Computed values

Y5ScSb6 (space group C2/m) | HSE | D(E) averaged from about 0.4 eV below to about 0.4 eV above E_F 0.106 states/eV per atom
Mg2Si (space group Pnma) | HSEsol | calculated VBM–CBM gap 0.00 eV [measured: Mg2Si (Fm-3m): band gap 0.79 eV]
HfNb2WC3 (space group R3m), 1.5 GPa | vdW-DF | cell volume per atom 12.8 A^3/atom
M-YTaO4 (space group C2/c) | r²SCAN | calculated VBM–CBM gap 4.50 eV [measured: band gap 5.0 eV (transmittance)]
HfZr2S2Te3Se (space group P1), ordered Cm structure with 31% unlike-atom pairs | r²SCAN | D(E) averaged from about 0.4 eV below to about 0.4 eV above E_F 0.159 states/eV per atom
Ba3FeTa2O9 (space group P-3m1), (0001) plane strained biaxially by +1.5% | r²SCAN (remark: doubtful: the run may have ended in a false, metastable or unconverged electronic or spin state) | D(E) averaged from about 0.4 eV below to about 0.4 eV above E_F 0.219 states/eV per atom | spin polarisation near the Fermi level -99.99 %
Ga3SbN2As2 (space group Pm) | GGA-PBEsol | cell volume per atom 18.1 A^3/atom
nickel diselenide (NiSe2) (space group R-3m) | rVV10 (remark: doubtful) | unit-cell edge length c 16.37 Å